formula	symmetry	case	method	remark	result	measured
NaAgO	R3m	-	MACE-MPA-0 (machine-learned potential)	without LO-TO splitting	highest Γ-point phonon frequency 326 cm⁻¹	-
CdScInO4	R3m, no. 160	[0001] axis strained uniaxially by +1.5%	r²SCAN	-	mh* (harmonic average over directions) 2.247 m_0	-
Ti3Hf2C2N3	Imm2, no. 44	-	r²SCAN	-	near-Fermi-level density of states (DOS, window half-width ≈ 0.2 eV) 0.329 states/eV per atom	-
SrBaHf2O6	P4/mmm	-0.8% biaxial strain in the (110) plane	PBE0@PBE	-	computed electronic band gap 6.07 eV	-
beta-gallium selenide	-	+2.25% shear, axes [1-100] and [0001]	LDA	-	mh* (harmonic average over directions) 0.194 m_0; energy difference ΔE with respect to the unstrained lattice 0.350 meV atom⁻¹; shear stress component 0.210 GPa	unstrained GaSe (hexagonal, P63/mmc): hole mass 0.8 m_e (in the basal plane)
gallium phosphide	P6_3mc, no. 186	with the lattice vectors of InP	PBE	without LO-TO splitting	highest Γ-point phonon frequency 265 cm⁻¹	unstrained GaP (zinc blende, F-43m): highest zone-centre phonon 367.3 cm⁻¹ (300 K, Raman scattering)
NbGa2	P6/mmm, no. 191	-	PBEsol	-	near-Fermi-level density of states (DOS, window half-width ≈ 0.2 eV) 0.508 states/eV per atom; ⟨vF⟩ 4.549 10⁵ m/s; orientationally averaged unscreened plasma frequency 4.902 eV; in-plane Drude plasma frequency 4.494 eV; c-axis unscreened plasma energy 5.629 eV; product of resistivity and electron mean free path, averaged over directions 12.12 10⁻¹⁶ Ω m²	-
Na2TaNbO6	R3, no. 146	-	MACE-MPA-0 (machine-learned potential)	-	lowest Γ-point phonon frequency excluding acoustic modes (imaginary reported as negative) 89.14 cm⁻¹	-
Sc2GaP3	P-6m2, no. 187	-	PBE	doubtful: it includes the strain energy of another functional's geometry	enthalpy of formation -0.81 eV per atom	-
Ag2SnCl6	Fm-3m	on the lattice of K2SnCl6	PBEsol	-	average nearest-neighbour interatomic distance 2.677 angstrom; average of the 12 shortest interatomic distances from the Ag site 3.507 angstrom	-
NbWS2Se2	P3m1, no. 156	(0001) plane strained biaxially by -2.4%, remaining dimensions unchanged	PBE+D3(BJ)	-	average nearest-neighbour interatomic distance 2.462 angstrom; smallest first-neighbour distance of selenium 2.530 angstrom; longest center-to-vertex distance in the Se coordination polyhedron 2.566 angstrom	-
Ti2TaRu3	Cmmm, no. 65	-	PET-OMAD-S (machine-learned potential)	-	mean atomic volume 14.6 Å3/atom	-